Task: estimate the PBEsol result for Ni$_2$Si in Pnma (uniaxially strained by +1% along [001]).
Answer: cell length a 4.893 angstrom, unit-cell parameter b 3.691 angstrom, c lattice constant 7.078 angstrom, density 7.560 g/cm^3, average nearest-neighbor distance 2.302 angstrom and shortest Ni nearest-neighbour distance 2.296 angstrom
In the lab, Ni2Si (Pnma) shows a = 5.009 Å (powder, X-ray diffraction, on the paper's own axes). In the lab, unstrained Ni2Si (Pnma) shows a density of 7.4 g/cm³ (300 K).

Task: estimate the r²SCAN result for Li2AsPS6 in Cm (+1% biaxial strain in the (100) plane).
Answer: volume per atom 21.9 Å^3/atom

Task: estimate the rev-vdW-DF2 result for HgAsNI$_2$ in Amm2.
Answer: calculated min. direct gap 1.240 eV

Task: estimate the PBE result for In2S3 in R-3c (+2.4% biaxial strain in the (0001) plane).
Answer: energy relative to the unstrained structure 10.63 meV per atom and average in-plane stress (tensile positive) 3.048 GPa

Task: estimate the PET-OMat-S (machine-learned potential) result for cubic AlN in F$\bar{4}$3m.
Answer: volume per atom 10.7 Å^3/atom
When AlN (P63mc) is measured, the volume is 10.43 Å³/atom (diffraction).

Q: What does PET-OMAD-S (machine-learned potential) give for Sr$_2$TiSnO$_6$ in I4/m?
A: The volume per atom is 12.5 Å^3/atom.

Task: estimate the r2SCAN+D3(BJ)-ATM result for HfZr$_4$O$_{10}$ in R$\bar{3}$m (under an applied pressure of 15 GPa).
Answer: directionally averaged hole effective mass (harmonic mean) 0.711 m_e

Q: What does HSE06 give for cubic CsPbCl3 in Pm-3m?
A: The calculated min. direct gap is 2.913 eV.

Q: What does HSE06@PBE give for GaAlSb$_2$ in R3m?
A: The calculated min. direct gap is 0.891 eV.

Q: What does PBEsol give for Y$_2$NBr$_3$ in Ibam (under an applied pressure of 4.5 GPa)?
A: The volume per atom is 21.9 Å^3/atom.

Q: What does LDA give for WGeSi in Cmcm (-0.8% uniaxial strain along [100])?
A: The longest center-to-vertex distance in the W coordination polyhedron is 2.710 angstrom and the average lateral strain is 0.119 %.

Task: estimate the PBE result for EuGeN$_2$ in P3m1 (lattice parameters set to EuSnN$_2$ values).
Answer: calculated band-gap energy 0.00 eV

Task: estimate the PBE result for Ga$_6$Sb$_5$Bi in P$\bar{4}$m2.
Answer: polycrystalline shear modulus in the Voigt-Reuss-Hill approximation 26.86 GPa, VRH Young's modulus 66.74 GPa, elastic constant C$_{11}$ 83.05 GPa, elastic constant C$_{12}$ 15.87 GPa, elastic constant C$_{13}$ 30.41 GPa and elastic constant C$_{33}$ 68.76 GPa

Task: estimate the PBE result for Li$_2$TaSbO$_6$ in P4/m (under an applied pressure of 3 GPa).
Answer: (V − V$_0$)/V$_0$ -1.911 %

Task: estimate the PBEsol result for Fe$_5$Co$_3$Pt$_2$ in P4/mmm.
Answer: DOS near E$_F$ (about ±0.2 eV) 0.785 states/eV per atom, spin polarisation of the electronic states near the Fermi level -56.40 % and largest single-site spin moment (m$_{max}$) 2.941 μ_B

Task: estimate the HSE06@PBE result for Rb$_2$Ge$_2$Br$_3$I$_3$ in Cm (lattice parameters set to Cs$_2$Ge$_2$Br$_3$I$_3$ values).
Answer: calculated min. direct gap 0.856 eV

Task: estimate the LDA result for SnSi$_2$O$_6$ in C222.
Answer: calculated min. direct gap 3.194 eV

Q: What does GLLB-SC give for SrHfO$_3$ in P4/mbm (uniaxially strained by -0.75% along [110])?
A: The calculated band-gap energy is 6.80 eV.
Experiment gives unstrained SrHfO3 (cubic perovskite, Pm-3m) a band gap of 6.1 eV.

Q: What does TPSS give for Pt4Pd3NiSi8 in Pm (+3% biaxial strain in the (001) plane)?
A: The DOS near E$_F$ (about ±0.4 eV) is 0.307 states/eV per atom.

Task: estimate the PBEsol result for MgCaZnO$_3$ in P3m1.
Answer: lowest zone-centre optic mode frequency (negative when imaginary) 72.31 cm⁻¹

Task: estimate the PET-OMAD-S (machine-learned potential) result for rhombohedral LaGaO3 in R-3c (-0.75% biaxial strain in the (0001) plane).
Answer: volume per atom 11.8 Å^3/atom
In the lab, unstrained LaGaO3 (R-3c) shows a volume of 11.91 Å³/atom (diffraction).

Q: What does revPBE give for Zr3Cu in Pm-3m (-1.5% uniaxial strain along [111])?
A: The volume per atom is 20.4 Å^3/atom.

Q: What does PBE give for NiPt in P3m1 (ISPIN = 1)?
A: The calculated band-gap energy is 0.00 eV.
Experiment gives Pt0.5Ni0.5 (alloy, disordered fcc, Fm-3m) a band gap of 0 eV (a metal, no gap).

Q: What does LDA give for Mg$_6$CdZnO$_8$ in Cmmm (remark: doubtful)?
A: The directionally averaged hole effective mass (harmonic mean) is 0.688 m_e.

Q: What does PW91 give for CoNi$_3$Si$_8$ in C2/m?
A: The DOS near E$_F$ (about ±0.4 eV) is 0.186 states/eV per atom.

Q: What does CHGNet 0.3.0 (machine-learned potential) give for LiAuSn$_2$ in P$\bar{3}$m1 (uniaxially strained by -1% along [0001])?
A: The volume per atom is 23.6 Å^3/atom.

Q: What does PBEsol give for Hf$_4$ZrN$_5$ in I4/m?
A: The DOS near E$_F$ (about ±0.2 eV) is 0.303 states/eV per atom.

Task: estimate the r²SCAN result for BaSr2O3 in P-3m1 (remark: without LO-TO splitting).
Answer: top zone-centre optical mode 432 cm⁻¹

Task: estimate the PBE+D3(BJ) result for PbZnI$_4$ in R$\bar{3}$m.
Answer: density 6.002 g/cm^3, average nearest-neighbor distance 3.049 angstrom, cell length a 4.223 angstrom, c lattice constant 41.94 angstrom and Zn-site bond length averaged over the 6 nearest neighbours 2.897 angstrom

Q: What does r²SCAN give for oldhamite (CaS) (under an applied pressure of 1 GPa)?
A: The T$_m$ is 2969 K.
When CaS (Fm-3m) at ambient pressure is measured, the melting point is 2400 °C.

Task: estimate the HSEsol result for rutile TiO$_2$ in P4$_2$/mnm (uniaxially strained by +1% along [001]).
Answer: calculated band-gap energy 3.26 eV
As measured, unstrained TiO2 (rutile, P42/mnm) has a band gap of 3.0 eV (direct).

Task: estimate the CHGNet 0.3.0 (machine-learned potential) result for FePt2Cu in Pmmm (-2% uniaxial strain along [010]).
Answer: volume per atom 13.9 Å^3/atom